First-principles data

[r2SCAN+rVV10] Cd4MgHgSe4Te2 in Pmm2, at 6 GPa: mean atomic volume = 27.3 Å^3/atom
[mBEEF] BiSeI in P21/m, +1% biaxial strain in the (100) plane, other dimensions held: calculated band gap = 1.60 eV; vs experimental value: unstrained BiSeI (Pnma): optical gap 1.28 eV (optical absorption)
[HSE06+D3] PbH4 in No. 15, at 1 GPa: longest Pb bond length in the first coordination shell = 1.750 Å, ΔV/V = -16.07 %
[CHGNet 0.3.0 (machine-learned potential)] Lu2Sn2O7 in No. 227, at 4 GPa: mean atomic volume = 12.4 Å^3/atom
[GGA-PBEsol] ZnTe in P6422: hole eff. mass (directional harmonic avg.) = 0.103 m0; vs experimental value: ZnTe (zincblende, F-43m): hole mass 0.68 m_e (300 K)
[HSE] Fe3AlInSi3 in P-1: mean atomic volume = 12.6 Å^3/atom
[PBEsol+DMFT] TiCo2Ge in No. 221: long-time d-shell moment in the paramagnet (maximum over sites) = 0.412 Bohr magnetons, largest instantaneous d-shell moment m_inst = 1.598 Bohr magnetons, mass enhancement m*/m = 1.639
[PET-OMat-S (machine-learned potential)] Ga4N2PAs in No. 8, +3.38% shear strain between [010] and [100]: strain energy = 2.902 meV per atom, σ_shear = 1.616 GPa
[GGA-PBEsol] BaYCuS3 in Cmcm: calculated minimum direct band gap = 1.276 eV
[DFT-LDA] tetragonal YNbO4 in I41/a (remark: doubtful): hole eff. mass (directional harmonic avg.) = 1.806 m0
[GGA-PBEsol] Y2PdMn3Ga4 in No. 115: bulk modulus = 96 GPa
[HSE] SnVS3Se in No. 6: maximum spin magnetic moment on a single atom = 1.253 Bohr magnetons
[rVV10] C10H14O4Pt in No. 2, at 1.5 GPa: conduction-band effective mass = 2.60 m0
[HISS] HfZrTi6Ge4 in No. 38: calculated band gap = 0.00 eV
[GGA-PBEsol] CdAuSb in No. 186: lowest zone-center optical phonon frequency (negative if imaginary) = 38.34 cm^-1
[SOGGA] Cu2CaGeSe4 in No. 121: conduction-band effective mass = 0.13 m0
[HISS+SOC] CuIr7 in Fm-3m, -3% biaxial strain in the (001) plane (remark: doubtful: the average over energy may be far from the value at the Fermi level itself, and can even change the other way): electronic density of states near the Fermi level (within about 0.2 eV) = 0.631 states/eV per atom
[GGA-PBEsol] Zr6ZnBi2 in No. 189: mean atomic volume = 22.0 Å^3/atom
[HSE] A15 Ti3Ir, -1% uniaxial strain along [001]: electronic density of states near the Fermi level (within about 0.2 eV) = 0.787 states/eV per atom, strain energy = -0.781 meV per atom, uniaxial stress (+ tensile, − compressive) = 1.260 GPa
[GGA-PBEsol] MgLa2CoAg in No. 123: calculated band gap = 0.00 eV
[r²SCAN] SnPt2SeS2 in No. 12: electronic density of states near the Fermi level (within about 0.4 eV) = 0.182 states/eV per atom
[SevenNet-l3i5 (machine-learned potential)] MnAl in No. 221, +1% biaxial strain in the (110) plane, other dimensions held: strain energy = 1.981 meV per atom, average in-plane stress (tensile positive) = 2.378 GPa
[PET-OMat-S+D3(BJ) (machine-learned potential)] C24H18N6 in No. 2, +2.4% biaxial strain in the (010) plane: strain energy = 0.721 meV per atom, average in-plane stress (tensile positive) = 0.265 GPa
[PBE0] C2N2Te3 in Pnma: calculated minimum direct band gap = 3.005 eV
[HSE] Zn3Hg2S4Te in Imm2, +1.6% biaxial strain in the (001) plane, other dimensions held: calculated band gap = 0.62 eV
[AM05] 4H-Ag, -3% uniaxial strain along [0001], other dimensions held: calculated band gap = 0.00 eV; vs experimental value: unstrained Ag (Fm-3m): band gap 0 eV (a metal, no gap)
[PET-OMat-S (machine-learned potential)] CoRh4Ni2Cu in No. 99, on the lattice of CoPt4Ni2Cu: C44 = 101.1 GPa, ν_H = 0.285, longitudinal sound velocity v_l (polycrystalline) = 4.847 km/s, aggregate shear-wave velocity V_S = 2.658 km/s, elastic Debye temperature θ_D = 370.7 K
[HSE06@PBE] GeSi3 in P-4m2: calculated minimum direct band gap = 1.191 eV
[HSE] W2B3 in No. 63: electronic density of states near the Fermi level (within about 0.2 eV) = 0.306 states/eV per atom
[r²SCAN] NaLiSn4Cl10 in No. 97: conduction-band effective mass = 0.64 m0
[GGA-PBEsol] SrPdFeAl5 in No. 44 (remark: without LO-TO splitting): highest Γ-point phonon frequency = 433 cm^-1
[r²SCAN] Ni3AgSb2Bi in No. 8, -1.5% uniaxial strain along [001]: cell parameter a = 12.58 Å, lattice parameter b = 4.128 Å, cell parameter along the c axis = 4.966 Å, ρ = 9.630 g cm⁻³, mean nearest-neighbour distance = 2.550 Å, shortest center-to-vertex distance in the Ag coordination polyhedron = 2.679 Å